{"formula": "AlGaSe2", "sg": "Cm", "case": "on the lattice of AlGaTe2", "xc": "r2SCAN+D3(BJ)", "lowest optical phonon at the zone centre (negative if imaginary) [cm⁻¹]": 50.91}
{"formula": "NbP2", "sg": "C2/m", "case": "+2.4% uniaxial strain along [010]", "xc": "r²SCAN", "longest distance from P to its first shell of neighbours [Å]": 2.934, "mean transverse strain [%]": -0.446}
{"formula": "palmierite-type Ba3P2O8", "xc": "LDA", "computed smallest direct gap [eV]": 5.139}
{"formula": "NaIrTe2", "sg": "P-3m1", "xc": "SevenNet-0 (machine-learned potential)", "formation energy [eV per atom]": -0.5}
{"formula": "La2P", "sg": "I41/amd", "xc": "MACE-MPA-0 (machine-learned potential)", "elastic constant C44 [GPa]": 14.88, "Poisson's ratio (Hill average)": 0.277, "longitudinal speed of sound in a polycrystal [km/s]": 3.623, "transverse speed of sound in a polycrystal [km/s]": 2.011, "elastic Debye temperature [K]": 205.9}
{"formula": "HfTaIn4", "sg": "P4/mmm", "case": "+1% biaxial strain in the (001) plane", "xc": "HSE", "remark": "without LO-TO splitting", "highest zone-center phonon [cm⁻¹]": 167}
{"formula": "RuSi", "sg": "Immm", "measured": "RuSi (P213): band gap = 0.31 eV (activated resistivity)", "xc": "HISS", "computed band gap [eV]": 0.0}
{"formula": "MgGa2Se4", "sg": "I-42m", "xc": "GGA-PBEsol", "remark": "without LO-TO splitting", "highest zone-center phonon [cm⁻¹]": 287}
{"formula": "Sr4MgZnAl2In4", "sg": "P1", "xc": "HSE", "formation energy [eV per atom]": -0.4}
{"formula": "Sc2Co3PtAg2", "sg": "Fmmm", "xc": "r²SCAN", "computed band gap [eV]": 0.0}
{"formula": "LiGaC", "sg": "F-43m", "xc": "PET-OMat-S (machine-learned potential)", "lowest optical phonon at the zone centre (negative if imaginary) [cm⁻¹]": 425.1, "mean lattice thermal conductivity at 300 K [W/(m K)]": 34.13, "mean lattice thermal conductivity at 300 K with a single isotope of each element [W/(m K)]": 41.08}
{"formula": "LiSb3O4Cl2", "sg": "Amm2", "case": "+3% biaxial strain in the (100) plane", "xc": "vdW-DF3-opt2", "volume [Å³ per atom]": 17}